Calculated properties

Crystal & Symmetry & System & Functional & Atomic volume [Å³ per atom] & experiment \\
\hline
BaClF & Pnma & - & r²SCAN0 & 22 & BaClF (P4/nmm): volume 23.25 Å³/atom (diffraction) \\
Mn2Ge & Fm-3m & - & r2SCAN & 18 & - \\
hexagonal RbZrS$_2$ & P6$_3$/mmc & - & r2SCAN & 24 & - \\
trigonal YRh$_3$Tl$_2$ & P-3m1 & - & r2SCAN & 18 & - \\
tetragonal Rb$_2$NpO$_4$ & I4/mmm & - & r2SCAN & 19 & - \\
MnAuTe2 & I-42d & - & r2SCAN & 30 & - \\
cubic Cs$_3$TlCl$_6$ & F-43m & - & r2SCAN & 37 & - \\
orthorhombic Sr$_5$Fe$_6$O$_{18}$ & Immm & - & r2SCAN & 11 & - \\
tetragonal RuAl$_2$ & I4/mmm & - & r2SCAN & 14 & - \\
Ti2CuAl5 & P4/mmm & - & r2SCAN & 15 & - \\
tetragonal Ba$_3$FeO$_5$ & I4/mcm & - & PBE & 18 & - \\
orthorhombic Cs$_2$PtPo$_2$ & Cmc2$_1$ & - & r²SCAN+rVV10 & 41 & - \\
rhombohedral YZrO$_2$N & R3m & - & r2SCAN & 14 & - \\
monoclinic Ca$_2$TiTaO$_6$ & P2$_1$/m & - & r²SCAN+U & 12 & - \\
cubic ordered Rb$_{0.25}$K$_{0.75}$Br & Pm-3m & - & r²SCAN+rVV10 & 36 & - \\
LiCu4FeO8 & R3m & - & r2SCAN & 10 & - \\
rhombohedral double perovskite Ba$_2$BiSbO$_6$ & - & no spin & r²SCAN+rVV10 & 16 & Ba2BiSbO6 (R-3): volume 15.66 Å³/atom (diffraction) \\
NaMn2N3 & C2 & - & r2SCAN & 9 & - \\
monoclinic P$_2$H$_3$I$_3$ & Cm & - & rev-vdW-DF2 & 25 & - \\
trigonal RbTlMo$_2$O$_8$ & P-3 & - & r2SCAN & 19 & - \\
rhombohedral Y$_2$Co$_3$Al & R-3m & - & r2SCAN & 17 & - \\
tetragonal GdMg$_5$Rh$_4$ & P4/m & - & r2SCAN & 17 & - \\
GaTa4Te4Se4 & F-43m & - & PBE & 24 & volume 24.51 Å³/atom (295 K, diffraction) \\
hexagonal ThUAu$_4$ & P6/mmm & - & r2SCAN & 22 & - \\
ZnThSnBr8 & P222 & - & optB86b-vdW & 30 & - \\
orthorhombic Ca$_2$CdP$_2$ & Cmc2$_1$ & - & PBE & 24 & volume 23.95 Å³/atom (296 K, diffraction) \\
hexagonal Nb$_4$WN$_3$H$_2$ & P-6m2 & - & r2SCAN & 10 & - \\
tetragonal HgO & P4$_2$/ncm & - & rev-vdW-DF2 & 19 & HgO (Imm2): volume 16.13 Å³/atom (diffraction) \\
orthorhombic Mo$_2$RuB$_2$ & Pnnm & - & r2SCAN & 11 & - \\
VO2(OH) & Pnma & - & r²SCAN+rVV10 & 11 & - \\
YCuAs2 & P21/m & - & r2SCAN & 19 & YCuAs2 (P4/nmm): volume 18.67 Å³/atom (293 K, diffraction) \\
monoclinic La$_3$(CN$_2$)$_4$I & P2$_1$/m & - & r²SCAN+rVV10 & 16 & - \\